Crystal	Space group	Case	experimental value	Method	Result
HfSn₃Se₈	P2/m	-	-	PBE+D3(BJ)	a-axis length 6.032 Å; lattice constant b 3.803 Å; cell parameter along the c axis 13.29 Å; ρ 6.355 g/cm³; avg. NN distance rNN 2.705 Å; β (conventional cell) 91.10 degrees
W2Mo	P-3m1	-	-	DFT (LDA)	a-axis length 4.434 Å; cell parameter along the c axis 2.713 Å; ρ 16.67 g/cm³; avg. NN distance rNN 2.713 Å; smallest interatomic separation 2.713 Å
beta-TaNO	-	substitutional carbon impurity at the nitrogen site (C_N), substitution level 1/8	-	DFT-PBEsol	a-axis length 4.968 Å; lattice constant b 5.059 Å; cell parameter along the c axis 5.163 Å; ⟨d⟩ from the doped site to its 4 NNs 2.133 Å; relative change in volume per atom 0.596 %
SrSi6N8	Imm2	C substituting for N (site 1 of 3), 12.5% C	-	DFT-PBEsol	a-axis length 7.791 Å; lattice constant b 9.522 Å; cell parameter along the c axis 4.842 Å; ⟨d⟩ from the doped site to its 2 NNs 1.790 Å; relative change in volume per atom 1.728 %
Pb2SnTiO6	P4mm	-	-	DFT-PBEsol	a-axis length 5.614 Å; cell parameter along the c axis 4.176 Å
W₃MoS₅Se₃	P3m1	-	-	PBE+D3(BJ)	a-axis length 3.200 Å; cell parameter along the c axis 24.74 Å
Zr₂TiN₃	I4/mmm	-	-	DFT-PBE	a-axis length 3.180 Å; cell parameter along the c axis 13.48 Å; ρ 6.635 g/cm³; avg. NN distance rNN 2.193 Å; smallest interatomic separation 2.169 Å
3R graphite (C)	-	-0.75% biaxial strain in the (0001) plane	unstrained C (graphite, rhombohedral, R-3m): a = 2.456, c = 10.044 Å (hexagonal axes)	rev-vdW-DF2	a-axis length 2.447 Å; cell parameter along the c axis 9.959 Å
tetragonal BiOI	P4/nmm	substitutional tin impurity at the bismuth site (Sn_Bi), substitution level 1/8	-	PBE+D3(BJ)	a-axis length 3.984 Å; relative change in volume per atom -0.729 %
InGaS₃	P1	substitutional tin impurity at the indium site (Sn_In) (4-fold site), substitution level 1/6	-	DFT-PBE	a-axis length 3.733 Å; lattice constant b 7.267 Å; cell parameter along the c axis 8.812 Å; ⟨d⟩ from the doped site to its 4 NNs 2.422 Å; relative change in volume per atom 3.431 %
Hf₄CN₃	R3̄m	substitutional boron impurity at the nitrogen site (B_N) (site 1 of 2), substitution level 1/12	-	DFT-r2SCAN	a-axis length 3.229 Å; cell parameter along the c axis 31.58 Å; ⟨d⟩ from the doped site to its 6 NNs 2.289 Å; relative change in volume per atom 1.259 %
TaNbO5	P2/m	-	-	DFT-PBEsol	a-axis length 6.796 Å; lattice constant b 3.855 Å; cell parameter along the c axis 7.677 Å; ρ 6.094 g/cm³; avg. NN distance rNN 1.927 Å; β (conventional cell) 106.5 degrees
Cd2SSe	R-3m	-	-	DFT-r2SCAN	a-axis length 3.943 Å; cell parameter along the c axis 19.32 Å; ρ 6.433 g/cm³; avg. NN distance rNN 2.772 Å; smallest interatomic separation 2.755 Å
HP3-SiS₂	-	-	a = 5.42, c = 8.718 Å (X-ray diffraction)	DFT-r2SCAN	a-axis length 5.544 Å; cell parameter along the c axis 8.695 Å
villiaumite (NaF)	-	-	a = 4.634 Å (villiaumite, rock salt, 298 K, X-ray diffraction), density 2.78 g/cm³ (villiaumite)	DFT-PBEsol	a-axis length 4.629 Å; ρ 2.812 g/cm³; avg. NN distance rNN 2.314 Å; mean separation ⟨d⟩ between sodium and its 6 closest neighbors 2.314 Å
beta-Li₃PO₄	-	-	a = 6.115, b = 5.234, c = 4.845 Å (on the paper's own axes)	DFT-r2SCAN	a-axis length 6.076 Å; lattice constant b 5.204 Å; cell parameter along the c axis 4.816 Å
Y₂AlSi₂	Immm	substitutional gallium impurity at the silicon site (Ga_Si), 16.7% Ga doping	-	DFT-r2SCAN	a-axis length 4.089 Å; cell parameter along the c axis 8.779 Å
HfNbTi2O8	Cmm2	N substituting for O (site 2 of 4), 1 in 16	-	DFT-PBEsol	a-axis length 6.623 Å; lattice constant b 6.680 Å; cell parameter along the c axis 6.083 Å; ⟨d⟩ from the doped site to its 3 NNs 1.965 Å; relative change in volume per atom -0.031 %
PdAu	R-3m	Pt substituting for Au, under +1% of biaxial strain in the (0001) plane ({111} on the underlying cubic axes), 12.5% Pt	-	DFT-PBEsol	a-axis length 2.846 Å; cell parameter along the c axis 13.52 Å; ⟨d⟩ from the doped site to its 12 NNs 2.808 Å; relative change in volume per atom -0.429 %
Li₂TaNbO₆	R3	substitutional molybdenum impurity at the tantalum site (Mo_Ta), substitution level 1/4	-	DFT-PBE	a-axis length 5.182 Å; cell parameter along the c axis 13.94 Å; ⟨d⟩ from the doped site to its 6 NNs 1.983 Å; relative change in volume per atom -0.396 %
Ti₂HfCN₂	P3m1	substitutional zirconium impurity at the hafnium site (Zr_Hf), substitution level 1/4	-	DFT-PBE	a-axis length 3.115 Å; cell parameter along the c axis 7.571 Å; ⟨d⟩ from the doped site to its 6 NNs 2.269 Å; relative change in volume per atom 0.327 %
MgCdZnO₃	P1	-	-	DFT-PBEsol	a-axis length 3.340 Å; lattice constant b 5.432 Å; cell parameter along the c axis 8.918 Å
Cd₃SnTe₄	P4/mmm	substitutional bismuth impurity at the tin site (Bi_Sn), substitution level 1/4	-	DFT-r2SCAN	a-axis length 4.359 Å; cell parameter along the c axis 12.33 Å; relative change in volume per atom 0.747 %
TiN	I4/mmm	-	TiN (face-centred cubic, Fm-3m): density 5.4 g/cm³ (298 K)	DFT-PBE	a-axis length 3.006 Å; cell parameter along the c axis 4.247 Å; ρ 5.357 g/cm³; avg. NN distance rNN 2.123 Å; mean separation ⟨d⟩ between titanium and its 6 closest neighbors 2.125 Å